Simulation summary

According to PBE+D3(BJ), rutile MgF2 (P42/mnm, No. 136) has a m_e* of 0.53 m₀.
According to GW (G0W0@PBEsol), antifluorite Li2Se (Fm-3m, No. 225) (+1% (001) biaxial strain) has a calculated electronic band gap of 4.28 eV.
At the MACE-MPA-0 (machine-learned potential) level, HfSiC2 (P3m1, No. 156) (remark: doubtful: it relaxed to a cell whose proportions differ from the given one's by over 8%; without LO-TO splitting) shows a highest phonon wavenumber at q = 0 (without LO–TO splitting) of 638 cm-1.
When K3Sb (P63/mmc) is measured, the volume is 42.02 Å³/atom (diffraction). According to r²SCAN, hexagonal K3Sb has a volume of 43.0 Å^3/atom.
At the LDA level, BaCuSF (P4/nmm, No. 129) shows a volume of 17.7 Å^3/atom.
According to PBE+D3(BJ), wurtzite AlN (P63mc) (+3% uniaxial strain along [11-20], other dimensions held) has a reciprocal of the direction-averaged inverse hole effective mass of 0.648 m₀.
According to LDA, Zr2Ni (I4/mcm, No. 140) has a DOS near E_F (about ±0.2 eV) of 0.969 states/eV per atom.
According to SCAN, YP6 (Pm-3m, No. 221) (remark: doubtful) has a DOS near E_F (about ±0.2 eV) of 0.672 states/eV per atom.